Simulation summary

PET-OMat-S (machine-learned potential) gives monoclinic Ni₂Cu₃Al (Pm) (+1.2% biaxial strain in the (001) plane) a cell volume per atom of 12.0 Å³ per atom.
GGA-PBE predicts that ScGaN2 (P4/mmm) (+0.8% uniaxial strain along [110]) has a cell volume per atom of 10.8 Å³ per atom.
PET-MAD-S 1.6 (machine-learned potential) gives monoclinic Ni₃Sn₄ (C2/m) (-0.5% uniaxial strain along [010]) a cell volume per atom of 17.7 Å³ per atom. As measured, unstrained Ni3Sn4 (C2/m) has a volume of 17.86 Å³/atom (diffraction).
PET-MAD-S 1.6 (machine-learned potential) predicts that orthorhombic KScHf₂O₆ (Amm2) (at 7.5 GPa) has a cell volume per atom of 13.1 Å³ per atom.
PBE+U gives monoclinic Li₄Mn₅Fe₃O₁₆ (Cm) a cell volume per atom of 10.2 Å³ per atom.
PET-OMat-S (machine-learned potential) predicts that trigonal Ca₂SbNbTe₆ (P3̄m1) has a cell volume per atom of 36.2 Å³ per atom.
MACE-MPA-0 (machine-learned potential) gives tetragonal Pb₂HfTiO₆ (I4mm) a cell volume per atom of 13.8 Å³ per atom.
SevenNet-l3i5 (machine-learned potential) gives tetragonal AlInGaN₃ (I4mm) a cell volume per atom of 11.3 Å³ per atom.
GGA-PBEsol gives CoPt2Ni3Si6 (P4mm) a cell volume per atom of 12.4 Å³ per atom.
GGA-PBEsol predicts that cubic Ca₂HfZrO₆ (Fm3̄m) has a cell volume per atom of 13.6 Å³ per atom.
GFN1-xTB (tight binding) gives CuAu-ordered Ga₂PAs (-1.6% biaxial strain in the (001) plane) a cell volume per atom of 22.8 Å³ per atom.
GGA-PBEsol gives SrTl (Pm-3m) (+1.2% biaxial strain in the (001) plane) a cell volume per atom of 33.1 Å³ per atom. Experiment gives unstrained SrTl (Pm-3m) a volume of 32.58 Å³/atom (diffraction).
SevenNet-0 (machine-learned potential) gives Fe2SSe (P-6m2) (at 4 GPa) a cell volume per atom of 12.9 Å³ per atom.
SevenNet-0 (machine-learned potential) predicts that hexagonal CdS has a cell volume per atom of 26.3 Å³ per atom. In experiments on CdS (P63mc), the volume is 25.12 Å³/atom (diffraction).
GGA-PBE predicts that monoclinic Mn₃As₂P₁₀ (P2₁/c) has a cell volume per atom of 15.6 Å³ per atom.
GGA-PBEsol gives orthorhombic Ta₃CN₂ (Imm2) (Imm2 order with 50% unlike pairs) a cell volume per atom of 10.8 Å³ per atom.
PBE+D3(BJ) gives trigonal TiMo₂PtS₈ (P3m1) (-1% biaxial strain in the (0001) plane) a cell volume per atom of 17.4 Å³ per atom.
EAM (force field) predicts that tetragonal Co₂NiPt (I4/mmm) has a cell volume per atom of 11.7 Å³ per atom.
LDA gives hexagonal WMoSe₄ (P6̄m2) a cell volume per atom of 19.6 Å³ per atom.
GGA-PBEsol predicts that rhombohedral SrAg₄PSb (R3m) (-3% biaxial strain in the (0001) plane) has a cell volume per atom of 20.1 Å³ per atom.
GGA-PBEsol predicts that hexagonal CuBr (P6₃/mmc) has a cell volume per atom of 20.9 Å³ per atom. Experiment gives CuBr (F-43m) a volume of 23.03 Å³/atom (diffraction).
GGA-PBEsol gives BaTiO3 (Amm2) (at 10 GPa) a cell volume per atom of 11.9 Å³ per atom. As measured, BaTiO3 (Amm2) at ambient pressure has a volume of 12.85 Å³/atom (diffraction).
GGA-PBEsol predicts that eulytite (Bi₄Si₃O₁₂) (+1.6% uniaxial strain along [001]) has a cell volume per atom of 14.4 Å³ per atom. Experimentally, unstrained Bi4Si3O12 (I-43d) has a volume of 14.38 Å³/atom (diffraction).
GGA-PBE gives orthorhombic MnFePtNi (Pmmm) a cell volume per atom of 13.1 Å³ per atom.